ZnHOF in Pmn2$_{1}$ / HSE / calculated E$_{g}$: 4.9 eV [measured: ZnHOF (Pna21): optical gap 3.25 eV (298 K, indirect transition assumed in Tauc analysis, UV-Vis Tauc plot)]
ZnCN2 in R-3m / LDA / calculated E$_{g}$: 1.9 eV [measured: ZnCN2 (I-42d): band gap 4.32 eV (indirect gap)]
Rb$_{2}$ZnF$_{6}$ in Fm-3m / HISS (remark: doubtful: a missing or small moment may come from starting with too little spin, or none) / calculated E$_{g}$: 0.0 eV
Cr$_{2}$TiNbHf$_{2}$N$_{6}$ in C2 / WC / calculated E$_{g}$: 0.0 eV
Ba2AuP in Fm-3m / LDA / calculated E$_{g}$: 0.5 eV
Rb$_{2}$SrCd$_{2}$S$_{4}$ in C2/m / r²SCAN / calculated E$_{g}$: 2.2 eV
MgIn$_{2}$SeS$_{3}$ in P1, uniaxial strain ∥ [100]: +3.6%, transverse dimensions constant / HSE / calculated E$_{g}$: 2.7 eV
rock salt CaO, -1% (110) biaxial strain / LDA / calculated E$_{g}$: 3.4 eV [measured: unstrained CaO (NaCl type, Fm-3m): band gap 7.0 eV (approximate value)]
Cs$_{2}$RbBi$_{3}$Te$_{2}$SSe$_{3}$ in P1 / r2SCAN+D3(BJ)-ATM / calculated E$_{g}$: 1.3 eV
RbAg2AuS2 in C2/m / optB88-vdW (remark: doubtful: it relaxed to a cell whose proportions differ from the given one's by over 8%) / calculated E$_{g}$: 1.7 eV
Mg$_{2}$Si$_{2}$P$_{3}$As in C2 / HSE / calculated E$_{g}$: 1.9 eV
TiIrRhIn in I-4m2, +0.5% (001) biaxial strain / SCAN / calculated E$_{g}$: 0.0 eV
InScGe$_{2}$O$_{7}$ in C2 / AM05 / calculated E$_{g}$: 3.0 eV
W$_{6}$B$_{3}$C in Amm2 / MS-B86bl / calculated E$_{g}$: 0.0 eV
SrSc2Te4 in P2/m / GW (G0W0@r2SCAN) / calculated E$_{g}$: 1.4 eV
BFCl$_{2}$ in Cmcm, under 6 GPa / HSE06+D3 / calculated E$_{g}$: 6.3 eV
Zn$_{3}$HgS$_{3}$Se in Amm2 / HSE / calculated E$_{g}$: 2.0 eV
GaAl2Bi3 in Imm2, on the lattice of GaAl2Sb3 / optB88-vdW / calculated E$_{g}$: 0.0 eV
Y$_{2}$BiO$_{2}$ in I4/mmm, under uniaxial strain of +4.5% in the [100] direction / mBEEF / calculated E$_{g}$: 0.0 eV [measured: unstrained Y2BiO2 (I4/mmm): band gap 0 eV (a metal, no gap)]
BiSAt in P21/m, +1.5% uniaxial strain along [100] / PBE0 / calculated E$_{g}$: 2.6 eV
PdIrGe in P4/nmm / r²SCAN / calculated E$_{g}$: 0.0 eV
NS$_{2}$O in P-1 / r2SCAN+D3(BJ) / calculated E$_{g}$: 2.2 eV
VRu2Si in Fm-3m / r2SCAN-L (remark: not the ground state) / calculated E$_{g}$: 0.0 eV
K$_{2}$NaLiTe$_{2}$ in P-4m2 / HSE / calculated E$_{g}$: 3.0 eV
NiPtF$_{6}$ in R-3, +1.5% (10-10) biaxial strain / HSE / calculated E$_{g}$: 4.4 eV
In in Im-3m / HSE / calculated E$_{g}$: 0.0 eV [measured: In (I4/mmm): band gap 0 eV (a metal, no gap)]
Pd$_{4}$Zn$_{2}$AgSn in P4/mmm / HSE / calculated E$_{g}$: 0.0 eV
TaVMo$_{2}$ in C2/m / HSE / calculated E$_{g}$: 0.0 eV
BaAs in P-62m / optB86b-vdW / calculated E$_{g}$: 0.3 eV
HfTiTaPd in P4mm / HISS+SOC / calculated E$_{g}$: 0.0 eV
TlNbOBr$_{4}$ in C2 / SCAN+rVV10 / calculated E$_{g}$: 1.3 eV
Rh$_{2}$PdAl in I4/mmm, using the Rh$_{2}$PdSn cell parameters / HSE / calculated E$_{g}$: 0.0 eV